DFT results

| crystal | symmetry | case | theory | calculated band gap [eV] | measured |
|---|---|---|---|---|---|
| rock-salt GeC | - | - | r²SCAN+rVV10 | 0.00 | - |
| SnGe4SeTe4 | R3m | [0001] axis strained uniaxially by +1.5% | HSEsol | 0.66 | - |
| B-Ta2O5 | - | sheared by +6.75% between the [001] and [010] axes | HSE06@PBE | 4.98 | unstrained Ta2O5 (Amm2): band gap 4.0 eV (powder, diffuse reflectance) |
| ZnTl2I4 | P21 | - | HSE06@PBE | 3.70 | - |
| Ag2AlGaS4 | I-4 | - | PBE0@PBE | 3.27 | - |
| InGaAlAs3 | Cm | - | DFT (PBEsol) | 0.52 | - |
| LiBiCl6 | R-3 | - | HSE06+D3(BJ) | 1.78 | - |
| NbTaO5 | Pm | +1% equibiaxial strain in (001) | DFT (PBEsol) | 1.54 | - |
| GaAlNP | P3m1 | - | PW91 | 0.00 | - |
| Na3As | P63/mmc | fixed Na3Sb cell | HSE03 | 0.19 | - |
| HfNb2TiO8 | Cmm2 | +3% uniaxial strain along [001], other dimensions held | DFT (PBE) | 0.00 | - |
| GaBP2 | P-6m2 | - | HSE06 hybrid DFT | 1.09 | - |
| PtCu3Sn4 | P2/m | +2% biaxial strain in the (010) plane | DFT-LDA | 0.00 | - |
| Zr3TiO8 | I4/mmm | P = 6 GPa | DFT (PBE) | 1.79 | - |
| Sn4CdS5 | I4/mmm | - | DFT (PBEsol) | 0.00 | - |
| Bi2Pb2Se5 | P-3m1 | +2% equibiaxial strain in (0001) | DFT (PBEsol) | 0.22 | - |